[PBE] A-type Lu2O3 (P-3m1), +1.5% biaxial strain in (0001), no Poisson relaxation: computed energy band gap = 3.77 eV [measured: unstrained Lu2O3 (Ia-3): band gap 5.5 eV (optical edge)]
[PBEsol] ordered ScGa0.5Al0.5O3 (R3): Hill-averaged shear modulus GH = 94.67 GPa, isotropic Young's modulus in the Voigt–Reuss–Hill (VRH) scheme = 246.1 GPa, C11 = 357.9 GPa, C12 = 161.2 GPa, C13 = 128.7 GPa
[PBEsol] LiTaO3 (P4/mbm): average volume per atom = 11.3 A^3/atom [measured: LiTaO3 (R3c): volume 10.56 Å³/atom (diffraction)]
[SevenNet-0 (machine-learned potential)] ordered Sn0.5Ge0.5SSe, ultrathin sheet: E_form = -0.30 eV per atom